Simulation summary

Formula  Symmetry  System  Method  Result  experimental value
InScN2  P-3m1  P-3m1 order with 25% unlike pairs  HSE06  calculated energy band gap 1.65 eV  -
tetragonal Al10Cu2MoW3  #123  -  PET-OMat-S (machine-learned potential)  elastic tensor component C44 100.9 GPa; Poisson's ratio (Voigt–Reuss–Hill average) 0.214; polycrystalline longitudinal elastic wave velocity vl 6.220 km s⁻¹; transverse sound velocity vt of the polycrystalline aggregate 3.750 km s⁻¹; Debye temperature ΘD from the average sound velocity 503.2 K  -
orthorhombic NaO7S2Ta  #63  -  GW (G0W0@PBE)  calculated minimum direct band gap 4.778 eV; median energy of optical transitions 10.40 eV  -
monoclinic CuSe4V2  #12  -  MACE-MPA-0 (machine-learned potential)  lowest zone-center optical phonon frequency (negative if imaginary) 52.87 cm-1  -
trigonal LiNaO2Zn  #156  ε = -3.6% along [0001], all other strain components zero  MACE-MPA-0 (machine-learned potential)  E(ε) − E(0) 5.816 meV atom⁻¹; uniaxial stress (tension positive) -4.691 GPa  -
Zr3GeN  Cmcm  -  r²SCAN  density of states within about 0.2 eV of the Fermi energy 0.432 states/eV per atom; GH 97.86 GPa; E_Hill 245.3 GPa; Poisson's ratio (Voigt–Reuss–Hill average) 0.253; polycrystalline longitudinal elastic wave velocity vl 6.466 km s⁻¹; transverse sound velocity vt of the polycrystalline aggregate 3.716 km s⁻¹  -
C10H4F2O2S  Pnma  at 3 GPa  r2SCAN+rVV10  cell volume per atom 9.6 Å3/atom  C10H4F2O2S (Pnma) at ambient pressure: volume 11.22 Å³/atom (120 K, diffraction)
B-tantalum pentoxide  -  +0.75% axial strain in the [100] direction  GW (G0W0@r2SCAN)  calculated minimum direct band gap 4.854 eV  unstrained Ta2O5 (Amm2): band gap 4.0 eV (powder, diffuse reflectance)